DFT results

Calculations on GaNiZr4N2 in P-6m2 (-1.5% biaxial strain in the (0001) plane) with DFT-r2SCAN yield a volume of 15.2 Å^3/atom.
With DFT-PBEsol, we obtain for Co3Cr in Pmmm an isotropic aggregate VS of 3.841 km s⁻¹ and a Debye temperature ΘD from the average sound velocity of 586.4 K.
With DFT-PBEsol, we obtain for Be2Zn3S5 in R3m (at 10 GPa) a volume of 15.6 Å^3/atom.
Calculations on Ti3Ni4Ge4 in Immm (-0.5% biaxial strain in the (001) plane) with PET-OMat-S (machine-learned potential) yield a volume of 13.9 Å^3/atom.
Calculations on Hg3SSe2 in P3m1 (+2% uniaxial strain along [0001]) with GAM yield an E(ε) − E(0) of 1.846 meV per atom and a tension-positive uniaxial stress of 1.034 GPa.
With WC, we obtain for Mn2PdNiSb2 in R3m (+2% biaxial strain in the (0001) plane) a magnetic moment per atom of 1.34 μB per atom.
With DFT-HSE06, we obtain for Cd5Zn3Rb2P2As4 in Fmm2 a volume of 25.2 Å^3/atom.
With DFT-r2SCAN, we obtain for NiAs-type BiPt a volume of 23.0 Å^3/atom. In the lab, it shows a volume of 22.13 Å³/atom (diffraction).
With TASK, we obtain for C14H8Se2 in P21/c an electron effective mass of 2.44 m_0.
With rVV10, we obtain for C12H8O4S4 in C2221 a calculated minimum vertical band gap of 1.527 eV.
With DFT-r2SCAN, we obtain for In2PdPtLa in P4/nmm (remark: doubtful: it includes the strain energy of another functional's geometry) a formation energy per atom of -0.83 eV/atom.
Calculations on Sn3Pd in Pmmn with OFR2 (remark: doubtful: it includes the strain energy of another functional's geometry) yield a formation energy per atom of -0.15 eV/atom.